Formula	Space group	Case	measured	Functional	Remark	Result
PdAg5Sn2	P3m1	(11-20) surface, 7.7 Å film	-	MVS	doubtful	near-Fermi-level density of states (DOS, window half-width ≈ 0.2 eV) 0.347 states/eV per atom
Nb4O5	P4_2/nmc	(001) facet, film 4.8 angstroms in thickness	-	SG4	-	near-Fermi-level density of states (DOS, window half-width ≈ 0.2 eV) 0.558 states/eV per atom
CoPt3Se8	R-3m	sheet, 2-layer-thick film	-	DFT-PBEsol	-	near-Fermi-level density of states (DOS, window half-width ≈ 0.2 eV) 0.519 states/eV per atom
Zr4CN3	P4/mmm	-	-	MVS	-	near-Fermi-level density of states (DOS, window half-width ≈ 0.2 eV) 0.287 states/eV per atom
Ir3Ge	I4/mcm	-	-	TM	-	near-Fermi-level density of states (DOS, window half-width ≈ 0.2 eV) 0.585 states/eV per atom
Hf2PtAu	-	(001) film, around 13 Å in thickness, indices relative to the ordered structure's axes, outermost Hf exchanged for Sc	-	hybrid DFT (HSE06)	-	near-Fermi-level density of states (DOS, window half-width ≈ 0.2 eV) 0.435 states/eV per atom
ScNi2Al2	P4/nmm	(100) facet, film 5.7 angstroms in thickness	-	r2SCAN+rVV10	-	near-Fermi-level density of states (DOS, window half-width ≈ 0.2 eV) 0.689 states/eV per atom
DyIr2Si2	I4/mmm	-	ordered moment = 10 μB (for Dy, neutron diffraction and Mössbauer study)	hybrid DFT (HSE06)	-	near-Fermi-level density of states (DOS, window half-width ≈ 0.2 eV) 0.247 states/eV per atom; spin polarization ratio near the Fermi energy 4.15 %; maximum spin magnetic moment on a single atom 5.043 μ_B
CaNiAgGe	P4/nmm	-	-	DFT (LDA)	-	near-Fermi-level density of states (DOS, window half-width ≈ 0.2 eV) 0.626 states/eV per atom
IrCo2Al	P4/mmm	(110) surface, 9.2 Å film	-	DFT-PBEsol	-	near-Fermi-level density of states (DOS, window half-width ≈ 0.2 eV) 1.336 states/eV per atom; spin polarization ratio near the Fermi energy -9.71 %; maximum spin magnetic moment on a single atom 0.783 μ_B
Sr2Ca2In2N	I4_1/amd	(110) facet, film 7.3 angstroms in thickness	-	DFT-PBEsol	-	near-Fermi-level density of states (DOS, window half-width ≈ 0.2 eV) 0.591 states/eV per atom
LaAu2	Imma	(110) facet, film 7.8 angstroms in thickness	-	hybrid DFT (HSE06)	-	near-Fermi-level density of states (DOS, window half-width ≈ 0.2 eV) 0.582 states/eV per atom
FeCo5Al6	Cmmm	(010) facet, film 18.0 angstroms in thickness	-	HISS	-	near-Fermi-level density of states (DOS, window half-width ≈ 0.2 eV) 0.169 states/eV per atom
RuCu2Al6	P-3m1	(10-11) facet, film 9.9 angstroms in thickness	-	DFT (LDA)	-	near-Fermi-level density of states (DOS, window half-width ≈ 0.2 eV) 0.497 states/eV per atom
Sc4In2O	I4/mmm	(001) facet, film 22.6 angstroms in thickness	-	WC	-	near-Fermi-level density of states (DOS, window half-width ≈ 0.2 eV) 0.553 states/eV per atom
TiVWMn	F-43m	(110) facet, film 6.4 angstroms in thickness	-	DFT (r2SCAN)	-	near-Fermi-level density of states (DOS, window half-width ≈ 0.2 eV) 1.323 states/eV per atom
LaZnGa3	-	(100) film, approximately 9 Å thick, with Tl on the outermost Ga sites	-	DFT (r2SCAN)	doubtful	near-Fermi-level density of states (DOS, window half-width ≈ 0.2 eV) 0.332 states/eV per atom
In2Te3	R-3c	(0001) surface, 13.3 Å film	-	TASK	-	near-Fermi-level density of states (DOS, window half-width ≈ 0.2 eV) 0.326 states/eV per atom
Ir6Al2B	-	(111) film, about 9 Å thick (on the ordered crystal's own axes), with In for the outermost Al	-	MS-PBEl	-	near-Fermi-level density of states (DOS, window half-width ≈ 0.2 eV) 0.869 states/eV per atom
LaPtPdGa2	P4/nmm	-	-	hybrid DFT (HSE06)	-	near-Fermi-level density of states (DOS, window half-width ≈ 0.2 eV) 0.570 states/eV per atom
Hf5Ru4Co	P4/mmm	(101) facet, film 12.5 angstroms in thickness	-	HISS	-	near-Fermi-level density of states (DOS, window half-width ≈ 0.2 eV) 0.189 states/eV per atom
Ca3PdGa3Ge2	P-62m	(10-10) facet, film 6.0 angstroms in thickness	-	WC	-	near-Fermi-level density of states (DOS, window half-width ≈ 0.2 eV) 0.905 states/eV per atom
Sr4Ag	Fdd2	(010) facet, film 11.3 angstroms in thickness	-	EV93	-	near-Fermi-level density of states (DOS, window half-width ≈ 0.2 eV) 1.032 states/eV per atom
AgBrCl	Cm	sheet, 4-layer-thick film	-	DFT (r2SCAN)	-	near-Fermi-level density of states (DOS, window half-width ≈ 0.2 eV) 0.719 states/eV per atom
ScTa2Ru	Immm	(010) surface, 9.0 Å film	-	DFT-PBEsol	-	near-Fermi-level density of states (DOS, window half-width ≈ 0.2 eV) 0.889 states/eV per atom
WRu3	I4/mmm	(100) surface, 3.8 Å film	-	DFT-PBEsol	-	near-Fermi-level density of states (DOS, window half-width ≈ 0.2 eV) 1.666 states/eV per atom
Ni2Sn3	P63/mmc	(0001) surface, 18.5 Å film	-	DFT-PBEsol	-	near-Fermi-level density of states (DOS, window half-width ≈ 0.2 eV) 0.456 states/eV per atom
SrInP	-	(100) film, around 7 Å in thickness, indices relative to the ordered structure's axes, outermost Sr exchanged for Ba	-	hybrid DFT (HSE06)	doubtful	near-Fermi-level density of states (DOS, window half-width ≈ 0.2 eV) 0.389 states/eV per atom
CaFePN	P4/nmm	(100) facet, film 7.3 angstroms in thickness	-	DFT (r2SCAN)	-	near-Fermi-level density of states (DOS, window half-width ≈ 0.2 eV) 0.239 states/eV per atom; spin polarization ratio near the Fermi energy -9.39 %; maximum spin magnetic moment on a single atom 2.070 μ_B
NbRu4CuAl4	Amm2	(010) facet, film 4.2 angstroms in thickness	-	DFT (r2SCAN)	-	near-Fermi-level density of states (DOS, window half-width ≈ 0.2 eV) 0.619 states/eV per atom
CoNi3	Imm2	-	CoNi3 (alloy, Fm-3m): ordered moment = 1.9 μB (for Co, neutron diffuse scattering)	hybrid DFT (HSE06)	doubtful: the run may have ended in a false, metastable or unconverged electronic or spin state	near-Fermi-level density of states (DOS, window half-width ≈ 0.2 eV) 0.391 states/eV per atom; spin polarization ratio near the Fermi energy -47.86 %; maximum spin magnetic moment on a single atom 2.173 μ_B
BaRh2Zn	R3m	-	-	HISS+SOC	-	near-Fermi-level density of states (DOS, window half-width ≈ 0.2 eV) 0.315 states/eV per atom; Fermi-surface average of v_F 6.668 10⁵ m/s